DFT results

compound; symmetry; system; functional; remark; electron effective mass m* [mₑ]; experimental value
ordered In₀.₅Al₀.₅P; #115; in the unit cell of GaAlP₂; AM05; -; 0.33; -
BaCO₃; #160; uniaxial [0001] strain of +3%; DFT (PBEsol); -; 0.87; -
BN; F-43m; -; non-SCC DFTB (tight binding); -; 0.53; -
InGa₂AlP₄; #115; -; SCAN; doubtful; 0.20; -
B1 SrTe; -; under biaxial strain of +0.8% in the (001) plane; GLLB-SC; doubtful; 0.37; -
Au2S; Pn-3m; at 4 GPa; rSCAN; -; 0.19; -
Sc₂GaAlN₄; #160; -; DFT-LDA; -; 0.36; -
zinc blende ZnSe; #216; uniaxial strain ∥ [001]: +2%, transverse dimensions constant; DFT-LDA; -; 0.08; unstrained ZnSe (zincblende, F-43m): electron mass = 0.14 m_e
ordered Cd₀.₅Zn₀.₅S; #115; -; MS2; -; 0.17; -
CuAu-ordered GaAs₀.₅P₀.₅; -; -; DFT (PBE); -; 0.07; -
hexagonal ZnS; -; at p = 5 GPa; r2SCAN meta-GGA; -; 0.21; ZnS (P63mc) at ambient pressure: electron mass = 0.28 m_e (experimental value quoted from Madelung's 1992 compilation)
ilmenite MgTiO₃; -; -; DFT-LDA; doubtful; 3.54; -
antifluorite Li₂Te; -; -; DFT (PBE); -; 0.35; -
3C-SiC; -; uniaxial [110] strain of +2%; DFT-LDA; -; 0.29; unstrained SiC (zincblende, F-43m): electron mass = 0.31 m_e
CdZn₂S₃; #119; -; GLLB-SC; -; 0.19; -
LiBGeSe₄; #82; -; DFT-LDA; -; 0.55; -
Al4PAs3; I-42m; -; r2SCAN+D3(BJ); -; 0.31; -
CaMg2Sb2; P-3m1; at 1 GPa; DFT (PBEsol); -; 0.29; -
AlBP₂; #156; under biaxial strain of +1% in the (11-20) plane, other dimensions fixed; r2SCAN meta-GGA; -; 0.29; -
zinc blende AlP; -; at p = 2 GPa; DFT (PBEsol); -; 0.31; -
RbO₃Cl; #160; -; DFT-LDA; -; 1.22; -
B1 BaS; -; under biaxial strain of -1% in the (001) plane; DFT (PBEsol); doubtful; 0.42; -
TiCoBi; F-43m; -; DFT (PBEsol); -; 2.04; -
ScGaN2; P3m1; -; DFT (PBEsol); -; 0.22; -